When orthorhombic lithium magnesium nitride (ε_biax = -4.5% in the (100) plane) is calculated with GGA-PBEsol (remark: without LO-TO splitting), the highest Γ-point phonon frequency is 676 cm-1. When Nb2W2S7Se (Pm) is calculated with DFT-LDA (remark: doubtful), the density of electronic states g(E) within roughly 0.4 eV on either side of the Fermi level is 0.452 states/eV per atom. When Ga2BP3 (Imm2) is calculated with PBE+D4, the effective mass of electrons is 0.34 m₀. We ran r²SCAN on trigonal NiZnInSb (P3m1, No. 156) (ε_biax = +1.5% in the (0001) plane) and found that its density of electronic states g(E) within roughly 0.2 eV on either side of the Fermi level is 0.373 states/eV per atom and its average Fermi velocity is 7.877 10⁵ m/s. When CuAu-ordered Ga2AsSb (P-4m2) is calculated with GGA-PBE (remark: doubtful), the second-order elastic constant C44 is 38.25 GPa, the ν_H is 0.268, the calculated Vickers hardness (empirical relation) is 4.369 GPa, the v_L (polycrystal) is 4.200 km s⁻¹, the transverse sound velocity v_t of the polycrystalline aggregate is 2.363 km s⁻¹ and the θ_D from the mean sound velocity is 261.1 K. When tetragonal sodium lanthanum titanate (I-42m, No. 121) is calculated with GW (G₀W₀@PBE), the calculated energy band gap is 3.5 eV. We ran PBE+D3(BJ) on trigonal Ga4TeSeS2 (P3m1, No. 156) (ε_biax = -1.2% in the (0001) plane) and found that its atomic volume is 24 Å³ per atom. When W2Mo3N5 (P-6m2) (+1.6% uniaxial strain along [0001]) is calculated with r2SCAN+rVV10 (remark: doubtful), the electronic DOS g(E_F) is 0.594 states/eV per atom. In the lab, Ge0.25Si0.75 (diamond-type random alloy, Fd-3m) shows a highest zone-centre phonon of 502 cm⁻¹ (film, 300 K, Raman scattering). When tetragonal ordered Ge0.25Si0.75 (P-4m2, No. 115) (ε_biax = +1.5% in the (100) plane) is calculated with Tersoff (force field) (remark: without LO-TO splitting), the highest Γ-point phonon frequency is 509 cm-1. When rhombohedral copper antimony ditelluride (R-3m, No. 166) is calculated with GGA-PBE, the atomic volume is 26 Å³ per atom. When an atomically thin sheet of Hf3VSe8 is calculated with r²SCAN (remark: doubtful: the average over energy may be far from the value at the Fermi level itself, and can even change the other way), the density of electronic states g(E) within roughly 0.2 eV on either side of the Fermi level is 0.484 states/eV per atom. We ran HSE06@PBE on In2Hf2O7 (C2/m) (at 6 GPa) and found that its calculated energy band gap is 1.8 eV. When orthorhombic ordered SnS0.8Se0.2 (Immm, No. 71) (ε_biax = -1% in the (001) plane) is calculated with GGA-PBE, the longest Se–X distance (X = first-shell neighbor) is 3.004 angstrom and the strain perpendicular to the (001) plane is 0.726 %. We ran GGA-PBE on WMoN2 (P-6m2) (+1% biaxial strain in the (0001) plane) (remark: without LO-TO splitting) and found that its highest Γ-point phonon frequency is 494 cm-1. When cubic silver monochloride (F-43m, No. 216) is calculated with GFN1-xTB (tight binding), the energy difference ΔE vs. the rock salt (B1) structure is -42.26 meV/atom. When triclinic TaNbO5 (P1, No. 1) is calculated with HSE06@PBE, the calculated smallest valence-to-conduction band gap at the same k-point is 4.779 eV.